Q: What does r²SCAN give for Ta2Be3C4 (space group P6_3/mmc, No. 194)?
A: The calculated energy gap is 0.00 eV.

Task: estimate the PBE result for YF3 (space group Cmcm).
Answer: volume 12.4 A^3/atom
In the lab, YF3 (Pnma) shows a volume of 11.95 Å³/atom (diffraction).

Task: estimate the r²SCAN+rVV10 result for PbC6ClF (space group P-1, No. 2).
Answer: volume 14.2 A^3/atom

Q: What does HSE06 give for cubic PbZrO3?
A: The calculated minimum direct energy gap is 3.48 eV.